formula & symmetry & system & measured & method & remark & result \\
\hline
Zn2Mg2S3Te(010) & Cm, No. 8 & 4.0 Å slab & - & GGA-PBEsol & - & EA 3.16 eV \\
Ni6PdCo3(010) & P2_1/m, No. 11 & 7.0 Å slab & - & AM05 & - & work function 4.47 eV \\
SnGa2Y3Ge & Cm, No. 8 & - & - & r²SCAN & - & bulk modulus K 75 GPa \\
FeCs4O3 & P-1, No. 2 & Fe-site Al, 1/4 substitution & - & HSE & - & calculated largest eigenvalue gap in the neighborhood of the Fermi level 1.056 eV; calculated ε(lowest unoccupied) − ε(highest occupied) 0.464 eV; largest on-site spin moment 3.424 μ_B \\
Sn4CuNiCa2(010) & Amm2, No. 38 & 4.4 Å slab & - & GGA-PBEsol & - & surface formation energy 0.76 J m⁻² \\
Rh6Mg5Si & Cmmm, No. 65 & - & - & GGA-PBEsol & - & near-Fermi-level density of states (DOS, window half-width ≈ 0.4 eV) 0.521 states/eV per atom \\
AlLiSe2(110) & I-42d, No. 122 & 8.3 Å slab & bulk AlLiSe2 (Pna21): band gap 3.6 eV (powder, optical band gap) & LAK & - & calculated VBM–CBM gap 3.49 eV \\
ZnKRbGe & Amm2, No. 38 & K-site Pb, 1/8 substitution & - & optPBE-vdW & doubtful & total spin magnetic moment of the cell 0.499 μ_B; largest on-site spin moment 0.087 μ_B \\
NbMo2TiC4 & C2/m, No. 12 & - & - & PET-OMAD-S (machine-learned potential) & - & wavenumber of the lowest-lying optical phonon at the Brillouin zone centre (negative if imaginary) 71.65 cm⁻¹ \\
Y8Ge5Te & I-4 & Ni substituting for Ge (site 1 of 2), 1 in 10 & - & GGA-PBEsol & - & near-Fermi-level density of states (DOS, window half-width ≈ 0.4 eV) 0.628 states/eV per atom \\
HfGe2BiO8 & I-4m2 & (100) surface, 6.8 Å film & - & GGA-PBEsol & - & work function 6.80 eV \\
HgP2(001) & P4_32_12, No. 96 & 4.9 Å slab & - & HSE06+BSE & - & binding energy of the lowest zero-momentum exciton 0.710 eV; lowest bright exciton energy 1.423 eV \\
PtPdTa6 & Pm-3, No. 200 & - & - & EAM (force field) & - & polycrystalline shear wave velocity 1.774 km/s; Debye temperature derived from elastic moduli 226.2 K \\
ZnZr4O2 & P2_1/m, No. 11 & neutral Zn interstitial, 28 atoms per supercell & - & DFT-LDA & - & near-Fermi-level density of states (DOS, window half-width ≈ 0.4 eV) 0.534 states/eV per atom \\
RhIr6Mo & P-6m2, No. 187 & - & - & PBEsol+DMFT & - & largest paramagnetic-state d-shell local moment at long times 0.118 μ_B; largest instantaneous d-shell magnetic moment 1.757 μ_B \\
Mo4W3Ta4(110) & C2/m, No. 12 & 4.4 Å slab & - & r²SCAN & - & mean NN distance 2.533 Å; slab thickness d between the centres of the outermost atoms 3.247 Å; shortest interatomic distance d_min 2.486 Å \\
Ga2IrLa5(010) & Pbam, No. 55 & 6.0 Å slab & - & r²SCAN & - & near-Fermi-level density of states (DOS, window half-width ≈ 0.2 eV) 0.959 states/eV per atom \\
TaNbMo10 & C2/m & - & - & r²SCAN & - & bulk modulus K 260 GPa \\
TaBSe & R-3m, No. 166 & - & - & HSEsol & - & near-Fermi-level density of states (DOS, window half-width ≈ 0.2 eV) 0.130 states/eV per atom \\
CdCsCl2Br & P4/mmm, No. 123 & neutral Br vacancy defect, 40 atoms per supercell & - & HSE & - & calculated ε(lowest unoccupied) − ε(highest occupied) 0.000 eV \\
Au2Ni4Si7(001) & C2/m, No. 12 & 22.4 Å slab & - & r2SCAN+SOC & doubtful: it includes the strain energy of another functional's geometry & surface formation energy 1.97 J m⁻² \\
fcc Ti & - & Mn at a substitutional site, 1/27 substitution & - & GGA-PBEsol & - & near-Fermi-level density of states (DOS, window half-width ≈ 0.4 eV) 1.627 states/eV per atom; spin polarization near the Fermi level -0.68 %; total spin magnetic moment of the cell 2.586 μ_B; largest on-site spin moment 2.753 μ_B \\
Sc5Se4 & I4/m, No. 87 & Se-site Br, 1/12 substitution & - & rev-vdW-DF2 & doubtful: it includes the strain energy of another functional's geometry & energy of substitution 1.13 eV \\
FeCuPd8Pt & Cm & - & - & LDA+SOC & - & magnetic moment 0.45 μB/atom \\
InNi2Lu2(100) & P4/mbm, No. 127 & 10.8 Å slab & - & HISS+SOC & doubtful: it includes the strain energy of another functional's geometry & surface formation energy 1.45 J m⁻² \\
ordered Mg0.625Cd0.375S & P-4, No. 81 & neutral Mg-on-Cd antisite (site 2 of 2), relative to the pure elements, supercell of 32 atoms & - & HSE & - & E_form -1.59 eV \\
double perovskite MoCoSr2O6 & I4/m, No. 87 & Sr-site La, 1/6 substitution & - & OFR2 & not the ground state & near-Fermi-level density of states (DOS, window half-width ≈ 0.4 eV) 0.194 states/eV per atom; spin polarization near the Fermi level -76.62 %; total spin magnetic moment of the cell 8 μ_B; largest on-site spin moment 2.491 μ_B \\
InSbSnS(11-20) & R3m, No. 160 & 9.5 Å slab & - & HISS+SOC & - & calculated E_g^dir 1.313 eV \\
Cu2ZnGeTe4 & I-4 & In substituting for Ge, 1 in 5 & - & HSE & doubtful: it includes the strain energy of another functional's geometry & energy of substitution -0.57 eV \\
ordered InAs0.25Sb0.75 & I-42m, No. 121 & neutral In-on-As antisite, 32 atoms per supercell & - & AM05 & - & calculated ε(lowest unoccupied) − ε(highest occupied) 0.000 eV \\
InPd2SrSi & P4/nmm, No. 129 & - & - & optB88-vdW & - & volume per atom 21.2 A^3/atom \\
TiAgScSeS3 & C2/m, No. 12 & - & - & HSE & doubtful: it includes the strain energy of another functional's geometry & formation energy from the elements -1.38 eV/atom \\